Calculated properties

compound; symmetry; case; functional; remark; result; lab value
LaMnAs; P4/nmm; -; rVV10; -; bulk modulus 69 GPa; -
Ta4W3; I4/mmm; -; DFT-HSE06; without LO-TO splitting; top optical phonon 192 cm⁻¹; -
InGa4N4Sb; Cm; -; PET-OMAD-S (machine-learned potential); -; volume 14.6 Å³ per atom; -
Ag2CaSnCl6; R3; -; DFT-HSE06; -; bulk modulus 28 GPa; -
Ca2BiTaO6; R-3; -; SevenNet-0 (machine-learned potential); -; "elastic constant C44 55.63 GPa; Poisson's ratio (Hill average) 0.309; longitudinal speed of sound in a polycrystal 5.560 km/s; transverse speed of sound in a polycrystal 2.920 km/s; elastic Debye temperature 399.0 K"; -
Nb5Si; Cmmm; -; rev-vdW-DF2; -; volume 17.1 Å³ per atom; -
VOsSb; F-43m; -; PET-OMat-S (machine-learned potential); -; energy of formation -0.07 eV per atom; -
Sr4Sn2TeSe5; C2/m; -; DFT-HSE06; -; "computed smallest direct gap 1.852 eV; hole mass (harmonic mean over directions) 0.454 m_e"; -
MgZn3Te4; P-43m; -; HISS+SOC; -; volume 29.7 Å³ per atom; -
CsRb2Ir3Se6; Cm; -; optB88-vdW; -; hole mass (harmonic mean over directions) 0.877 m_e; -
Nb3Au; Pm-3n; -; WC; -; lowest optical phonon at the zone centre (negative if imaginary) 81.19 cm⁻¹; -
MgZrIrTl; F-43m; at the lattice parameters of MgZrIrAl; DFT-PBEsol; -; computed band gap 0.86 eV; -
Ba2AgCu; R3m; -2% isotropic strain within the (11-20) plane; DFT-HSE06; -; "density of states within about 0.2 eV of the Fermi level 0.594 states/eV per atom; mean Fermi velocity 4.346 10⁵ m/s; energy relative to the unstrained cell 2.988 meV/atom; mean in-plane stress, positive in tension -0.614 GPa"; -
V6Mo3MnCr2; Cmmm; +2.4% axial strain in the [010] direction; DFT-HSE06; -; computed band gap 0.00 eV; -
Sc2HfRh2; P-3m1; -; DFT-HSE06; -; "elastic constant C33 136.5 GPa; elastic constant C44 64.57 GPa; Poisson's ratio (Hill average) 0.338; longitudinal speed of sound in a polycrystal 4.731 km/s; transverse speed of sound in a polycrystal 2.341 km/s; elastic Debye temperature 289.7 K"; -
VTe2 (vanadium ditelluride); P63mc; -; rVV10; -; "density of states within about 0.2 eV of the Fermi level 0.917 states/eV per atom; spin polarisation near the Fermi level 70.07 %; largest spin moment on one atom 1.325 μB"; -
Li3As; P63/mmc; -; PET-OMat-S (machine-learned potential); -; "mean lattice thermal conductivity at 300 K 2.910 W/(m K); lattice thermal conductivity across the c axis at 300 K 2.893 W/(m K); lattice thermal conductivity along the c axis at 300 K 2.944 W/(m K); mean lattice thermal conductivity at 300 K with a single isotope of each element 2.922 W/(m K)"; -
RuGa2; Fddd; -; PET-OMAD-S (machine-learned potential); -; volume 13.8 Å³ per atom; -
Heusler FeCo2Ge; -; -1.2% axial strain in the [110] direction; DFT-r2SCAN; -; net moment 1.50 μB per atom; unstrained FeCo2Ge (full-Heusler, Fm-3m): saturation moment per atom = 1.425 μB
YZn3N3; P63/mmc; -; DFT-PBEsol; without LO-TO splitting; top optical phonon 613 cm⁻¹; -
CsKS; F-43m; -; MACE-MPA-0+D3(BJ) (machine-learned potential); -; bulk modulus 19 GPa; -
Al2In2P3As; P3m1; -; BEEF-vdW; -; volume 24.4 Å³ per atom; -
InMnGaF6; P312; -; PBEsol0; -; bulk modulus 38 GPa; -
wurtzite magnesium selenide; -; +1% isotropic strain within the (0001) plane; PET-MAD-S 1.6 (machine-learned potential); -; "energy relative to the unstrained cell 1.358 meV/atom; mean in-plane stress, positive in tension 0.795 GPa"; -